With r2SCAN+rVV10, we obtain for LiAgCu₂I₄ [P4̄2m, No. 111] a mean atomic volume of 28 Å^3/atom.
In experiments on Mn(OH)2 (P-3m1), the volume is 8.20 Å³/atom (300 K, diffraction). Calculations on Mn(OH)₂ (manganese hydroxide) [P2₁2₁2₁, No. 19] with r2SCAN+rVV10 yield a mean atomic volume of 11 Å^3/atom.
When LiBO2 (P21/c) is measured, the volume is 9.26 Å³/atom (diffraction). With HSE06, we obtain for LiBO₂ (lithium metaborate) [P4₁2₁2, No. 92] a mean atomic volume of 7 Å^3/atom.
With r2SCAN+U, we obtain for CuCr₂O₇ (copper(II) dichromate) [P2₁, No. 4] a mean atomic volume of 13 Å^3/atom.
Calculations on Ta₃W₂Al₃ [P6₃/mcm, No. 193] with PBE yield a mean atomic volume of 17 Å^3/atom.
Calculations on Zn₂Mn₃RuO₈ [P1̄, No. 2] with r2SCAN yield a mean atomic volume of 11 Å^3/atom.
With r2SCAN, we obtain for Na2Ti3O6 [C2/m] a mean atomic volume of 11 Å^3/atom.
With r2SCAN+U, we obtain for CoFeO3 [R3c] a mean atomic volume of 9 Å^3/atom.